First-principles data

With r²SCAN+U, we obtain for Li2CrO2F [P-3m1] a cell volume per atom of 8.5 A^3/atom.
Calculations on RbSeO2F [Ama2] (no spin) with r2SCAN yield a cell volume per atom of 20.4 A^3/atom.
With r²SCAN+rVV10, we obtain for BiSbI2 [C2/m] a cell volume per atom of 39.3 A^3/atom.
With r²SCAN+rVV10, we obtain for the bismuth chloride BiCl$_{3}$ [No. 148] a cell volume per atom of 30.9 A^3/atom. In the lab, BiCl3 (Pna21) shows a volume of 27.58 Å³/atom (diffraction).
With r2SCAN, we obtain for the potassium sodium indium oxide KNa$_{3}$In$_{4}$O$_{8}$ [No. 166] a cell volume per atom of 12.8 A^3/atom.
With r²SCAN+rVV10, we obtain for Ac$_{2}$SrS$_{2}$F$_{4}$ [No. 139] a cell volume per atom of 19.2 A^3/atom.
With r²SCAN+rVV10, we obtain for Ruddlesden-Popper Zr$_{2}$Ba$_{3}$S$_{7}$ [No. 139] a cell volume per atom of 26.6 A^3/atom. In the lab, it shows a volume of 26.55 Å³/atom (295 K, diffraction).
Calculations on TiNb2B4C [R-3m] with r2SCAN yield a cell volume per atom of 9.4 A^3/atom.
Calculations on the lithium mercury bromide Li$_{2}$HgBr$_{4}$ [No. 31] with PBEsol yield a cell volume per atom of 28.5 A^3/atom.
Calculations on RbCdCO$_{3}$F [No. 187] with r2SCAN yield a cell volume per atom of 14.6 A^3/atom. Measurements on RbCdCO3F (P-6c2) find a volume of 15.23 Å³/atom (293 K, diffraction).
Calculations on the indium aluminum telluride InAlTe$_{3}$ [No. 9] with r2SCAN yield a cell volume per atom of 34.9 A^3/atom.
Calculations on intermetallic TcBe$_{2}$ [No. 189] with r2SCAN yield a cell volume per atom of 9.8 A^3/atom.
Calculations on Be$_{2}$SbN$_{3}$ [No. 36] with HSE06 yield a cell volume per atom of 9.6 A^3/atom.
With r2SCAN, we obtain for Li2TiHg3 [P4/mmm] a cell volume per atom of 17.8 A^3/atom.
Calculations on CuAu5 [P-62m] with r2SCAN yield a cell volume per atom of 16.8 A^3/atom.
Calculations on CaKBr$_{2}$Cl [No. 63] with r²SCAN+rVV10 yield a cell volume per atom of 29.8 A^3/atom.
Calculations on the cesium rubidium silver antimonide CsRb$_{2}$Ag$_{3}$Sb$_{2}$ [No. 160] with r2SCAN yield a cell volume per atom of 35.5 A^3/atom.
With r2SCAN, we obtain for Y2ZnGe2 [P4/mbm] a cell volume per atom of 21.2 A^3/atom.
With HSE06, we obtain for K2RhInH6 [R-3m] a cell volume per atom of 15.9 A^3/atom.
With HSE06, we obtain for CsPO3 [P21/c] a cell volume per atom of 19.2 A^3/atom.
With r²SCAN+D4, we obtain for Sb$_{3}$AsO$_{2}$S$_{4}$ [No. 4] a cell volume per atom of 21.2 A^3/atom.
Calculations on Rb3AsSe4 [R3c] with PBEsol yield a cell volume per atom of 34.0 A^3/atom.
Calculations on the yttrium iridium phosphide YIrP [No. 194] with r2SCAN yield a cell volume per atom of 18.9 A^3/atom.
With r2SCAN, we obtain for the barium lead tungsten oxide Ba$_{2}$PbWO$_{6}$ [No. 148] a cell volume per atom of 16.1 A^3/atom.
Calculations on the titanium zinc antimonide Ti$_{5}$ZnSb$_{3}$ [No. 193] with r2SCAN yield a cell volume per atom of 17.7 A^3/atom.
With r2SCAN, we obtain for Cs2SnF4 [Cmcm] a cell volume per atom of 25.2 A^3/atom.
Calculations on intermetallic Na$_{2}$Sr$_{2}$Hg [No. 123] with r2SCAN yield a cell volume per atom of 38.3 A^3/atom.
With r²SCAN+rVV10, we obtain for the gallium aluminum arsenide GaAlAs$_{2}$ [No. 160] a cell volume per atom of 22.6 A^3/atom.
With r2SCAN, we obtain for the zirconium cadmium carbide Zr$_{4}$CdC$_{3}$ [No. 166] a cell volume per atom of 15.7 A^3/atom.
Calculations on KHS [No. 160] with r2SCAN yield a cell volume per atom of 23.1 A^3/atom.
Calculations on In$_{4}$Sb$_{3}$Te [No. 215] with r²SCAN+rVV10 yield a cell volume per atom of 36.4 A^3/atom.
Calculations on the lutetium technetium boride LuTcB$_{4}$ [No. 51] with r2SCAN yield a cell volume per atom of 9.7 A^3/atom.